Simulation summary

[DFT-LDA] Hg2PCl (P3m1): volume per atom = 26.7 A^3/atom
[PET-MAD-S 1.6 (machine-learned potential)] Hf2Mo3C5 (R-3m), +1% isotropic strain within the (0001) plane: volume per atom = 11.2 A^3/atom
[DFT (PBEsol)] Ba3Al2Si2 (Immm), +1.5% isotropic strain within the (100) plane: volume per atom = 31.2 A^3/atom [measured: unstrained Ba3Al2Si2 (Immm): volume 29.86 Å³/atom (diffraction)]
[DFT (PBEsol)] K3NaW2O6 (P-3): volume per atom = 20.2 A^3/atom
[PBE+D3(BJ)] Al2Cu (Immm): volume per atom = 14.1 A^3/atom [measured: Al2Cu (I4/mcm): volume 14.96 Å³/atom (diffraction)]
[DFT (PBEsol)] Mg2CdAsP (Pmm2): volume per atom = 20.3 A^3/atom
[PET-OMat-S (machine-learned potential)] Sr2TiMnO6 (P4/mmm), ε_[100] = +1%, uniaxial (remark: not the ground state): volume per atom = 12.0 A^3/atom
[PET-OMAD-S+D3(BJ) (machine-learned potential)] Mg2Cd2SeTe3 (Fmm2): volume per atom = 30.8 A^3/atom
[MACE-MPA-0 (machine-learned potential)] Sr2TiRuO6 (P4/mmm): volume per atom = 12.4 A^3/atom
[DFT (PBEsol)] BaAuInAs2 (P3m1): volume per atom = 27.1 A^3/atom
[PET-OMat-S (machine-learned potential)] SrPbSnTiO6 (I-4), -1.5% isotropic strain within the (100) plane: volume per atom = 12.9 A^3/atom
[r²SCAN+rVV10] BeBrCl (Pbam), -3% uniaxial strain along [001]: volume per atom = 23.7 A^3/atom
[DFT (PBEsol)] Ni3Fe (I4/mmm), -2.4% biaxial strain in the (001) plane: volume per atom = 10.4 A^3/atom [measured: unstrained Ni3Fe (Pm-3m): volume 11.14 Å³/atom (diffraction)]
[DFT (PBEsol)] CSi3 (R3m), -1.2% isotropic strain within the (0001) plane: volume per atom = 14.2 A^3/atom
[r2SCAN meta-GGA] hexagonal close-packed Sn: volume per atom = 27.0 A^3/atom [measured: Sn (I41/amd): volume 27.05 Å³/atom (diffraction)]
[DFT-LDA] Hf3Ti2Ga3 (P63/mcm), -1.2% isotropic strain within the (0001) plane: volume per atom = 16.8 A^3/atom